Computed values

| compound | symmetry | functional | remark | result | experiment |
|---|---|---|---|---|---|
| Ba2Sn3S8 | C2/m | HSE06 | - | calculated direct gap Eg^dir 2.16 eV; calculated energy gap including spin-orbit interaction 1.91 eV | - |
| rhombohedral Al4C3 | R-3m | the study of doping limits (r2SCAN, against HSE06's band edges) | - | upper limit of the Fermi level under n-type doping, measured down from the CBM -0.15 eV; p-type dopability limit above the valence band edge 0.10 eV; larger of the n-type and p-type doping limits 0.10 eV | - |
| TlScZrSe5 | Cmcm | HSE06 with spin-orbit coupling | - | minimum direct gap minus fundamental gap from HSE06 with spin-orbit coupling 0.01 eV; decrease in the HSE06 bandgap on including SOC 0.08 eV | - |
| Zn5TeSe4 | I-4 | DD-r2SCANH with spin-orbit coupling | - | offset of the lowest direct gap above the band gap computed with DD-r²SCANH 0.00 eV | - |
| Cu2ZnSiTe2Se2 | C2 | r²SCAN | - | average volume per atom 23.8 Å³/atom | - |
| α-As2Se3 | - | HSE06 | - | calculated band gap 2.00 eV | band gap 2.1 eV (crystalline) |
| CrP | Pnma | r²SCAN | - | heat of formation -0.57 eV atom⁻¹ | formation enthalpy -124 kJ/mol (give or take 0.044, at 298 K, by chemical transport) |
| (11-22)-oriented Nb2Co3Ge surface | P63/mmc | r²SCAN | - | adsorption energy of the undissociated H2O molecule with the r²SCAN meta-GGA -0.99 eV | - |
| Sr15PbIn16O40 | P1 | r2SCANh | - | net spin moment 0.00 Bohr magnetons per atom | - |
| SrSn3Se4 | Pm | r²SCAN | - | modulus of rigidity (G) 15 GPa; elastic modulus (E) 37 GPa | - |
| (010)-oriented CuIrO4 surface | Cmmm | r²SCAN | on (010), next to Cu and O | final-state energy for H2 dissociation onto adjacent sites (r2SCAN) -0.69 eV | - |
| (101)-oriented Cu2Al2Te3Se surface | C2 | r2SCAN+rVV10 | - | surface energy σ 0.56 J/m^2 | - |